First-principles data

compound & symmetry & case & functional & remark & result & measured \\
\hline
orthorhombic BaMnO5Y2 & Immm, No. 71 & +1.6% [100] uniaxial strain, lateral dimensions fixed & GGA-PBEsol & - & mean density of states in a window of roughly ±0.2 eV centred on EF 0.213 states/eV per atom; spin polarization around the Fermi energy -42.37 %; largest atomic spin magnetic moment 3.740 μB & - \\
trigonal SSe2Zn3 & P-3m1, No. 164 & - & GGA-PBEsol & - & mean density of states in a window of roughly ±0.2 eV centred on EF 0.248 states/eV per atom & - \\
Te-I & - & biaxially strained by -1.5% in the (0001) plane & PBEsol+D3 & - & V/N 30.9 Å^3/atom & unstrained Te (P3221): volume = 33.77 Å³/atom (diffraction) \\
trigonal C2Ge2Si3Ta & P3m1, No. 156 & - & GGA-PBE & - & formation enthalpy 0.19 eV/atom & - \\
CaMg2Sb2 & P-3m1 & +2.4% uniaxial strain along [1-100] & GGA-PBE & doubtful & low-frequency dielectric constant 18.0 & - \\
β-NaS & - & biaxially strained by +2% in the (0001) plane & r²SCAN & - & me* 0.59 m_e & - \\
cubic BiKO6Ti2 & Fm-3m, No. 225 & at 4 GPa & GGA-PBE & - & me* 0.29 m_e & - \\
Sb2STe2 & R3m & +1.5% biaxial strain in the (0001) plane & PBE+D3 & - & calculated band gap Eg 0.33 eV & - \\
Ge2InS5Sb & - & atomically thin sheet & HSE06 & doubtful & EA 4.50 eV & - \\
hexagonal C2In2KTl & P-6m2, No. 187 & - & GGA-PBE & - & formation enthalpy 0.81 eV/atom & - \\
Pd2Au3Cd2Si3 & P2/m & - & PET-OMat-S (machine-learned potential) & - & V/N 18.0 Å^3/atom & - \\
trigonal Ir2Rh & P-3m1, No. 164 & - & GGA-PBE & - & V/N 14.3 Å^3/atom & - \\